First-principles data

Formula	Space group	experiment	Functional	Cell volume per atom [Å³/atom]
La3LuSe6	Pnnm	volume = 26.68 Å³/atom (193 K, diffraction)	optB88-vdW	27.4
perovskite NaOsO₃	-	-	MS2	10.8
high-temperature GeS₂	-	volume = 25.78 Å³/atom (diffraction)	vdW-DF3-opt2	25.4
α-Gd	-	volume = 33.10 Å³/atom (diffraction)	vdW-DF3-opt2	31.4
CsSmGeSe₄	P2₁2₁2₁	volume = 31.04 Å³/atom (298 K, diffraction)	r2SCAN	32.2
CuP₂	P2₁/c	volume = 16.14 Å³/atom (diffraction)	revPBE	16.6
bytízite (Cu₃SbSe₃)	-	volume = 20.70 Å³/atom (diffraction)	r²SCANh	20.8
Ru₂Ge₃	P4̄c2	volume = 14.76 Å³/atom (diffraction)	revPBE+D3	14.9
Ba2SmInTe5	Cmc21	volume = 35.76 Å³/atom (153 K, diffraction)	RPBE	39.9
Ta5Ge3	I4/mcm	-	SCAN	16.2
CdI2-type VCl₂	-	-	MACE-MPA-0 (a learned potential that was trained on PBE), at its own relaxed structure and not DFT's	24.6
Tl₃VS₄	I4̄3m	volume = 26.41 Å³/atom (diffraction)	HSEsol	26.1
B2 ScAl	Pm3̄m	-	r²SCAN+rVV10	19.0
LaAgSb₂	P4/nmm	-	PBE+D3	25.6
MgBr₂	P3̄m1	-	rev-vdW-DF2	26.7
Ag₂MoI₄O₁₄	C2/c	volume = 14.80 Å³/atom (293 K, diffraction)	LAK	15.5